formula & space group & case & theory & remark & calculated band gap [eV] & lab value \\
\hline
RbO & Cmce, No. 64 & - & PBE0 & - & 4.4 & - \\
AgCuAl₂Se₂Te₂ & C2, No. 5 & - & HSE & - & 2.0 & - \\
BaSrCu₂Ge₄ & C2/m, No. 12 & (2,2) superlattice & r²SCAN & - & 0.0 & - \\
VRh & P4/mmm & - & PBEsol+DMFT & - & 0.0 & - \\
Nb₂SeS & Pmm2, No. 25 & (2,2) superlattice & r²SCAN & - & 0.0 & - \\
AgAuIn₄ & P3̄m1, No. 164 & (2,2) superlattice & HSE & - & 0.0 & - \\
Ni₃HgGa₂ & P4/mmm, No. 123 & - & r²SCAN & - & 0.0 & - \\
rhombohedral tungsten disulfide & - & - & DFT-LDA & - & 0.8 & optical gap 2.07 eV (3R) \\
LuScNi2Al4 & Amm2 & 1 + 1 superlattice & MS0 & - & 0.0 & - \\
TiNiPt₂AlGa & Pmm2, No. 25 & (1,1) superlattice & HSE12 & - & 0.0 & - \\
Sc₄SnGeS₂ & P2/m, No. 10 & (1,1) superlattice & optB88-vdW & - & 0.0 & - \\
BaSrZr₂As₄ & P3̄m1, No. 164 & (2,2) superlattice & HSE & - & 0.0 & - \\
K₂TaNbO₆ & R3m, No. 160 & (1,1) superlattice & HSE & - & 3.7 & KTa0.5Nb0.5O3 (alloy): band gap 3.6 eV \\
NbNiPt & Pmmm, No. 47 & (1,1) superlattice & LDA (VWN) & - & 0.0 & - \\
MoSi2-type Ti₂Zn & - & - & HSE & - & 0.0 & - \\
FeCo4Pd3 & I4/mmm & - & DFT-LDA & - & 0.0 & - \\
TaTi & Pmmm, No. 47 & (1,1) superlattice & WC & - & 0.0 & - \\
zircon-type scandium phosphate & - & - & M11 & - & 12.6 & optical gap 7.5 eV (powder, exciton peak in VUV luminescence excitation spectrum) \\
La₂Y₂GePTe₂ & Cmmm, No. 65 & (3,3) superlattice & HSE & - & 0.0 & - \\
titanium orthosilicate & I4₁md, No. 109 & - & MS1 & - & 2.2 & - \\
U₂BiSbTe₂ & P2₁/m, No. 11 & (2,2) superlattice & GGA-PBEsol & - & 0.0 & - \\
TaNbN₂ & Pmma, No. 51 & (1,1) superlattice & r2SCAN+rVV10 & - & 0.0 & - \\
CaCoSi & P4/nmm & - & v2-sregTM & - & 0.0 & - \\
Sn₂Pb₂SSeTe₂ & R3̄m, No. 166 & (4,4) superlattice & GGA-PBEsol & doubtful: the gap is so narrow that the bands may be crossed or inverted & 0.1 & - \\